First-principles data

| Crystal | Symmetry | Case | Method | Remark | Result | experiment |
|---|---|---|---|---|---|---|
| β-cristobalite SiO₂ | I4̄2d | - | B3LYP | - | calculated direct band gap 7.843 eV | SiO2 (P42/mnm): optical gap 8.75 eV (single crystal, 290 K, optical absorption threshold) |
| GdV₆Pb₂Sn₄ | P6/mmm | - | PBE+U | - | maximum spin magnetic moment on a single atom 6.930 μ_B | - |
| TiTaC₂ | Pmmn | +1.6% [100] uniaxial strain | DFT (r2SCAN) | - | length of lattice vector a 3.162 angstrom; unit-cell parameter b 4.397 angstrom; unit-cell parameter c 6.187 angstrom; crystal density 9.762 g/cm³; average nearest-neighbor distance 2.195 angstrom; shortest Ta–neighbor distance in the first coordination shell 2.198 angstrom | - |
| Ni2In-type FeNiGe | - | - | DFT (PBEsol) | not the ground state | average volume per atom 12 A^3/atom | - |
| HgZnS2 | P3m1 | +2% uniaxial strain along [11-20] | PET-OMat-S+D3(BJ) (machine-learned potential) | - | average volume per atom 23 A^3/atom | - |
| Th₂Tl | I4/mcm | - | DFT (r2SCAN) | - | density of states within about 0.2 eV of the Fermi energy 0.995 states/eV per atom | - |
| InAlGa₂S₆ | Cm | +1.5% [010] uniaxial strain | DFT (PBEsol) | - | ΔE vs. the undeformed cell 1.439 meV per atom; uniaxial tensile stress (negative in compression) 1.591 GPa | - |
| V₂NbMoO₈ | Cmmm | - | DFT (PBEsol) | - | density of states within about 0.4 eV of the Fermi energy 0.530 states/eV per atom; spin polarization near E_F 51.40 %; maximum spin magnetic moment on a single atom 1.113 μ_B | - |